At the r2SCANh level, BaSrSe2O6 (R-3) shows a calculated bandgap of 5.49 eV.

At the DFT-r2SCAN level, LiRbS (P42/mmc) shows a mean atomic volume of 30.4 Å3/atom. Measurements on LiRbS (P4/nmm) find a volume of 23.67 Å³/atom (diffraction).

At the r2SCAN+rVV10 level, RuRhInSn (F$\bar{4}$3m, no. 216) shows a mean atomic volume of 16.4 Å3/atom.

According to DFT (LDA), Sc$_{3}$RuLiAg (I4/mmm, no. 139) has an electronic DOS in a window of about ±0.4 eV centered on the Fermi energy of 0.829 states/eV per atom.

At the DFT-r2SCAN level, In$_{2}$Al$_{2}$N$_{3}$As (Cmm2, no. 35) (4.5 GPa) shows a wavenumber of the lowest-lying optical phonon at the Brillouin zone centre (negative if imaginary) of 91.87 cm-1.

According to SevenNet-0 (machine-learned potential), Sc$_{6}$Al$_{2}$NO (Fm$\bar{3}$m, no. 225) has a Hill shear modulus of 49.42 GPa, an E$_{VRH}$ of 125.2 GPa, a single-crystal elastic constant C11 of 173.1 GPa, a single-crystal elastic constant C12 of 47.65 GPa, a single-crystal elastic constant C44 of 42.13 GPa and a Hill-averaged Poisson ratio of 0.267.

At the DFT-HSE06 level, BaCo2F6 (P-31m) (+0.8% uniaxial strain along [11-20]) shows a cell length c of 5.528 Å, a theoretical density of 4.294 g/cm3, a nearest-neighbor distance averaged over all atoms of 2.114 Å, a minimum distance from Co to its nearest neighbors of 2.052 Å, a longest Co–X distance (X = first-shell neighbor) of 2.059 Å and a mean strain normal to the load axis of -0.310 %.

At the DFT-PBEsol level, Zr$_{2}$Si$_{3}$C$_{5}$ (I$\bar{4}$m2, no. 119) (same cell size and shape as Ti$_{2}$Si$_{3}$C$_{5}$) shows an electronic DOS in a window of about ±0.2 eV centered on the Fermi energy of 0.122 states/eV per atom.

At the DFT-r2SCAN level, AgNa$_{2}$BiBr$_{6}$ (R3, no. 146) shows an ε(0) of 11.2.

According to DD-RSH-CAM, AgBi$_{3}$O$_{6}$ (P2/m, no. 10) has a calculated bandgap of 2.00 eV.

At the G0W0+BSE level, CuBC$_{4}$N$_{4}$ (copper(I) tetracyanoborate) (P$\bar{4}$3m, no. 215) (-2.4% equibiaxial strain in (001)) shows a ground-state direct-exciton binding energy of 1.530 eV, an energy of the first bright exciton of 3.697 eV and a refractive index at λ = 589 nm from the Bethe–Salpeter equation of 1.921.

According to DFT-r2SCAN, Sc$_{3}$ZnIn$_{3}$Si$_{2}$ (P$\bar{6}$2m, no. 189) has an intrinsic resistivity at 300 K of 59.4 micro-ohm cm.